Calculated properties

compound & space group & functional & mean atomic volume [A^3/atom] & experiment \\
\hline
B4 Mg10 O20 Sn1 Ti1 & C2/m & DFT (r2SCAN) & 9.7 & - \\
Na4 S4 V1 & I-42m & r²SCAN+rVV10 & 25.7 & - \\
As3 Ir1 La8 Te4 & R-3m & r²SCAN+rVV10 & 31.4 & - \\
Li2MgIr & P-43m & DFT (r2SCAN) & 14.6 & - \\
K3Y3PaS8 & R-3m & r²SCAN+rVV10 & 27.4 & - \\
C13H11Cl2N2Sb & P21/m & r²SCAN+rVV10 & 11.2 & - \\
Si1 Te2 & P2_1/c & r²SCAN+rVV10 & 32.7 & - \\
Tutton salt K2Zn(SeO4)2·6H2O & - & DFT (r2SCAN) & 11.1 & - \\
I8 K1 Rb4 Tl3 & R-3m & r²SCAN+rVV10 & 45.5 & - \\
CuMgZnF6 & P42nm & DFT (r2SCAN) & 11.2 & - \\
Ba2 Cu1 F2 O2 & I4/mmm & DFT (r2SCAN) & 16.0 & - \\
La2 Mn1 N5 Nb1 & Cmc2_1 & DFT (r2SCAN) & 13.8 & - \\
F6 K1 Na2 Sb1 & R3 & DFT (r2SCAN) & 15.3 & - \\
Cu1 Ni2 Pt5 Y2 & P4/mbm & DFT (r2SCAN) & 16.1 & - \\
LaCu & Pnma & DFT (r2SCAN) & 24.6 & - \\
As1 I3 Pb6 Sb2 & C2/m & r²SCAN+rVV10 & 34.6 & - \\
F6 Fe1 Ge2 & C2/c & r²SCAN+U+rVV10 & 14.3 & - \\
Cu2 La4 Ni5 & P2/m & DFT (r2SCAN) & 19.7 & - \\
Co1 Hf3 & Cmcm & DFT (r2SCAN) & 19.2 & - \\
Au4 Cu1 Ga2 La1 & R-3m & DFT (r2SCAN) & 19.1 & - \\
Ba3 Mg2 Sr1 & P4mm & DFT (r2SCAN) & 49.0 & - \\
Al2 Pd1 Pt2 Zn1 Zr3 & Amm2 & DFT (r2SCAN) & 17.6 & - \\
Se5 Sn1 Sr2 Te1 & Cmc2_1 & r²SCAN+rVV10 & 29.0 & - \\
Cu1 H1 Te1 & P-1 & r²SCAN+rVV10 & 18.8 & - \\
Hf4 In1 Mg1 N2 & P-6m2 & DFT (r2SCAN) & 17.0 & - \\
Sc2Ni2Be & C2/c & DFT (r2SCAN) & 14.6 & - \\
Cl3 Fe1 K1 & C2/m & r²SCAN+U+rVV10 & 26.8 & Cl3 Fe1 K1 (Pnma): volume 23.71 Å³/atom (diffraction) \\
Ni3 Sb5 Sn1 & P2/m & DFT (r2SCAN) & 21.0 & - \\
SrAg9Zn2 & I41/amd & DFT (r2SCAN) & 19.0 & - \\
Mn1 Rb1 S4 Tl2 & I-42m & r²SCAN+rVV10 & 25.6 & - \\
Rb2PtI6 & Fm-3m & r²SCAN+rVV10 & 38.8 & volume 39.20 Å³/atom (diffraction) \\
Mg3 Ti2 Zr2 & Cmmm & DFT (r2SCAN) & 21.4 & - \\